Calculated properties

Task: estimate the DFT (PBE) result for In2GaSb3 in C2221, No. 20.
Answer: volume per atom 34.2 Å³ per atom

Q: What does CHGNet 0.3.0 (machine-learned potential) give for Sr2TiNbO6 in P4/mmm?
A: The volume per atom is 13.0 Å³ per atom.

Task: estimate the DFT (PBEsol) result for CsTlCl3 (cesium thallium trichloride) in Fm-3m, No. 225.
Answer: volume per atom 33.6 Å³ per atom

Q: What does PET-MAD-S 1.6 (machine-learned potential) give for ordered Sc0.5In0.5N in Pmmm, No. 47?
A: The volume per atom is 11.9 Å³ per atom.

Task: estimate the DFT (PBEsol) result for Ga2AlN3 in P3m1, No. 156 (uniaxially strained by +1.6% along [0001]).
Answer: volume per atom 11.2 Å³ per atom

Q: What does DFT (PBE) give for SrPbO3 (strontium plumbate) in I4/mcm, No. 140?
A: The volume per atom is 15.4 Å³ per atom.
In the lab, SrPbO3 (Pnma) shows a volume of 14.54 Å³/atom (diffraction).

Task: estimate the r2SCAN meta-GGA result for RhHgPb4 in I422 (+0.75% uniaxial strain along [100]).
Answer: volume per atom 25.5 Å³ per atom

Task: estimate the PET-OMat-S (machine-learned potential) result for hexagonal rhenium diboride (8 GPa).
Answer: volume per atom 9.0 Å³ per atom
Measurements on ReB2 (P63/mmc) at ambient pressure find a volume of 9.08 Å³/atom (diffraction).